According to r2SCAN+D3(BJ), ordered WSe0.25S0.75Te (space group Cm) has a mean distance from Se to its 3 nearest neighbours of 2.527 Å and a mean distance from S to its 3 nearest neighbours of 2.406 Å.
According to PBEsol+D3(BJ), NaSbSe2 (space group R-3m) (biaxially strained by +1.5% in the (11-20) plane) has an energy relative to the unstrained cell of 2.935 meV/atom and a mean in-plane stress, positive in tension of 1.243 GPa.
According to r2SCAN, Y4Te3Se2S2 (space group C2) has a density of 4.990 g/cm³, a mean distance to the nearest neighbour of 2.788 Å, a lattice constant a of 6.890 Å, a lattice constant b of 13.94 Å, a lattice constant c of 6.879 Å and a β of the conventional cell of 104.6 °.
According to PET-OMAD-S (machine-learned potential), AgIn3As2Se2 (space group P-4m2) has a bulk modulus of 52 GPa.
According to r2SCAN, ordered In0.8Ga0.2P0.4Sb0.6 (space group R3m) (biaxially strained by +1% in the (0001) plane) has a calculated band gap of 0.0 eV.
According to r2SCAN, Ca4SrO5 (space group I4/m) has a static dielectric constant of 16.
At the r2SCAN0 level, Si (space group Ia-3) (at 8 GPa) shows a volume of 17 Å³/atom. As measured, Si (Ia-3) at ambient pressure has a volume of 18.26 Å³/atom (diffraction).
According to r2SCAN, cubic antiperovskite Mn3InN has a density of states within about 0.2 eV of the Fermi level of 0.618 states/eV per atom, a spin polarisation near the Fermi level of -30.61 % and a largest spin moment on one atom of 3.338 μB.
According to PBEsol+D3(BJ)+U, ordered Mg0.5Cd0.25Zn0.25O (space group I-42m) has a hole mass (harmonic mean over directions) of 0.718 m_e.
At the vdW-DF-cx level, GaIBr (space group C2/m) shows a volume of 37 Å³/atom.
At the HSE06 level, Ta5Ru (space group Cmmm) (remark: without LO-TO splitting) shows a highest zone-center phonon frequency of 204 cm-1.
At the HSE06 level, ordered Mg0.25Zn0.75Se0.5Te0.5 (space group Pm) (lattice parameters set to CdZn3Se2Te2 values) shows a mean distance to the nearest neighbour of 2.547 Å and a mean distance from the Mg site to its 4 nearest neighbours of 2.661 Å.
At the LAK level, BeAg2SnTe4 (space group I-42m) (remark: doubtful: it includes the strain energy of another functional's geometry) shows a formation energy of -0.2 eV/atom.
According to r2SCAN+D3(BJ), ScTeBr (space group C2/m) has a mean distance from the Te site to its 3 nearest neighbours of 2.826 Å.
At the BEEF-vdW level, PtSb2 (platinum diantimonide) (space group Fm-3m) (remark: doubtful) shows a mean Fermi velocity of 7.172 10⁵ m/s.
According to r2SCAN, ordered Mo0.375W0.625 (space group Pmm2) has a formation energy of 0.1 eV/atom.
At the PBEsol+SOC level, MnFeCoSn (space group Pmmm) shows a density of states within about 0.2 eV of the Fermi level of 1.004 states/eV per atom, a largest spin moment on one atom of 2.859 μB and a largest orbital moment on one atom, in size of 0.075 μB.
At the vdW-DF-cx level, Rb2ZnF6 (space group Fm-3m) shows a formation energy of -2.2 eV/atom.
According to MACE-MPA-0 (machine-learned potential), Nb3Cu2AuZn6 (space group Cmmm) has a volume of 15 Å³/atom.
According to PBEsol, In2SbBi (space group I-42d) (remark: without LO-TO splitting) has a highest zone-center phonon frequency of 169 cm-1.
At the LDA level, RuNO2F6 (space group Cmmm) (6 GPa) (remark: without LO-TO splitting) shows a highest zone-center phonon frequency of 2412 cm-1.
According to HSE06, NbP2 (niobium diphosphide) (space group C2/m) (+1.2% uniaxial deformation along [010]) has an energy relative to the unstrained cell of 2.131 meV/atom and a uniaxial stress, positive in tension of 3.749 GPa.
At the PET-OMat-S (machine-learned potential) level, zincblende beryllium sulfide (space group F-43m) (biaxially strained by -1% in the (111) plane) shows a volume of 14 Å³/atom.
According to r2SCAN+D3(BJ), Bi3InSe3Te3 (space group R3m) has a hole mass (harmonic mean over directions) of 0.843 m_e.
At the SG4 level, ordered Ge0.5Si0.5 (space group Iba2) shows a volume of 19 Å³/atom.
According to r2SCAN, ordered Zn0.8Hg0.2O (space group I4/m) has a density of 8.401 g/cm³, a mean distance to the nearest neighbour of 2.060 Å, a lattice constant a of 7.047 Å, a lattice constant c of 4.315 Å and a mean distance from the Zn site to its 6 nearest neighbours of 2.175 Å.
According to PBEsol, AgGaTe2 (silver gallium telluride) (space group I-42d) (-1.5% uniaxial deformation along [110]) has a volume of 30 Å³/atom. Measurements on unstrained AgGaTe2 (I-42d) find a volume of 29.51 Å³/atom (diffraction).
At the PBEsol level, ordered Ga2.5Al0.5P2Bi (space group Pmm2) shows a volume of 23 Å³/atom.
According to AM05, Ti3S3Se2Te (space group R3) (+3.6% uniaxial deformation along [0001]) has a calculated band gap of 0.0 eV.
At the LDA level, InSb3Se4Te2 (space group R3m) (remark: doubtful: it includes the strain energy of another functional's geometry) shows a formation energy of -0.2 eV/atom.
At the HISS level, CsCl-type iron monosilicide (biaxially strained by +3% in the (001) plane) shows a density of states within about 0.2 eV of the Fermi level of 0.048 states/eV per atom, an energy relative to the unstrained cell of 36.41 meV/atom and a mean in-plane stress, positive in tension of 19.08 GPa.
According to PET-MAD-S 1.6 (machine-learned potential), V2Rh3Ir3 (space group P-6m2) (remark: without LO-TO splitting) has a highest zone-center phonon frequency of 254 cm-1.